First-principles data

r2SCAN predicts that MnGa12 [#204] (remark: doubtful) has a G_Hill of 20.96 GPa, a VRH Young's modulus of 55.97 GPa, a C11 of 84.94 GPa, a C12 of 42.50 GPa, a C44 of 20.79 GPa and a ν_VRH of 0.335.
LDA gives silver (Ag) [#229] a volume of 16 A^3/atom. When Ag (Fm-3m) is measured, the volume is 17.06 Å³/atom (diffraction).